With vdW-DF2, we obtain for Nb2ZrSe4Te2 [P-3m1] an average DOS within approximately ±0.2 eV of the Fermi level of 0.672 states/eV per atom.
Calculations on Ca2AgBiTe4 [P2/m] with LDA yield a direction-averaged hole mass mh (harmonic mean) of 0.233 m_0.
With MS-PBEl, we obtain for ScSb [Pm-3m] a calculated Eg of 0.0 eV.
Calculations on BaFeSeO6 [P312] with PET-OMat-S+D3(BJ) (machine-learned potential) (remark: without LO-TO splitting) yield a highest optical phonon frequency at Γ of 667 cm⁻¹.
Calculations on RbMgAs [P4/nmm] with rSCAN yield a direction-averaged hole mass mh (harmonic mean) of 0.650 m_0.
With SOGGA, we obtain for In5N2As2Sb [R3m] (+2% uniaxial strain along [0001]) a strain energy per atom of 2.944 meV atom⁻¹ and a σ (uniaxial, tension positive) of 2.137 GPa.
With r²SCAN, we obtain for Co2Al5 [P63/mmc] (+1.6% biaxial strain in the (11-20) plane, other dimensions held) an average nearest-neighbor distance of 2.383 Å, a shortest Al nearest-neighbour distance of 2.344 Å and a longest Al bond length in the first coordination shell of 3.122 Å.
Calculations on TiTaFe4 [P3m1] with GGA-PBE yield a lattice parameter a of 4.768 Å and a c-axis length of 7.819 Å.
Calculations on HfZrO4 [I41/a] (-0.5% biaxial strain in the (001) plane) with GGA-PBEsol yield a strain energy per atom of 1.163 meV atom⁻¹ and a mean in-plane stress (negative in compression) of -3.010 GPa.
Calculations on Zr3PdNiCuAl3 [P-6] ((11-20)-plane biaxial strain: -0.75%) with r²SCAN yield an average DOS within approximately ±0.2 eV of the Fermi level of 0.531 states/eV per atom, a strain energy per atom of 1.287 meV atom⁻¹ and a mean in-plane stress (negative in compression) of -1.704 GPa.
Calculations on MgTlO6Br [P312] with GGA-PBEsol yield a V/N of 12 Å3/atom.
Calculations on Pb4Sn3S7 [Imm2] with HSE06 (remark: doubtful: it includes the strain energy of another functional's geometry) yield a formation energy of -0.5 eV/atom.
Calculations on HfZr6In [Amm2] (+0.8% uniaxial strain along [001]) with HSE12s yield an average DOS within approximately ±0.4 eV of the Fermi level of 1.003 states/eV per atom.
Calculations on C6H8N2O2 [P21/c] ((001)-plane biaxial strain: -1.2%) with r²SCAN+D3(BJ) yield a longest N bond length in the first coordination shell of 1.370 Å.
Calculations on chromium(III) nitride (CrN) [P63/mmc] with MACE-MPA-0 (machine-learned potential) yield a V/N of 8 Å3/atom. Experimentally, CrN (Fm-3m) has a volume of 8.92 Å³/atom (diffraction).
With HSE06+D3(BJ), we obtain for C23H12F3NO6Te4 [P-1] (remark: doubtful: it includes the strain energy of another functional's geometry) a formation energy of -0.2 eV/atom.